DFT results

r2SCAN0 run on GaAs [P42/mnm], +3.6% biaxial strain in the (001) plane finished: computed direct gap E_g,dir = 1.643 eV; vs lab value: unstrained GaAs (sphalerite, F-43m): band gap = 1.43 eV (at Γ)
vdW-DF-cx run on NaCaScF6 [P3] finished: computed direct gap E_g,dir = 6.401 eV
PBEsol+D3(BJ) run on CsMg2Cd2As3 [Pmmm] finished: computed direct gap E_g,dir = 0.573 eV
HSE06 run on K2SeS [P63mc] finished: computed direct gap E_g,dir = 2.151 eV
HSE06 run on zircon-type ScPO4 finished: computed direct gap E_g,dir = 7.033 eV
HISS+SOC run on Na2CaHfTe4 [P2/m], -0.8% biaxial strain in the (001) plane finished: computed direct gap E_g,dir = 0.860 eV, E_strained − E_unstrained = 0.892 meV/atom, average of the two in-plane principal stresses (tension taken as positive) = -0.587 GPa
HSE06 run on KNa2BN2 [I4/mmm] finished: computed direct gap E_g,dir = 3.457 eV
r2SCAN run on CdBr2 [Fm-3m] finished: computed direct gap E_g,dir = 1.824 eV; vs lab value: CdBr2 (R-3m): band gap = 4.5 eV
sX-LDA run on Rb2KInBr4 [P2/m] finished: computed direct gap E_g,dir = 3.527 eV
r2SCAN run on MgTlO6I [P312], pressurized to 4 GPa finished: computed direct gap E_g,dir = 1.455 eV
MN12-SX run on Na2PtSe2 [Cmc21] finished: computed direct gap E_g,dir = 2.538 eV
HSE06 run on wolframite-type MgMoO4 [P2/c], pressurized to 4 GPa finished: computed direct gap E_g,dir = 4.125 eV; vs lab value: MgMoO4 (C2/m): optical gap = 4.97 eV (the energy at which the edge's Urbach tails converge, from 100 to 500 K, by optical absorption, on a single crystal)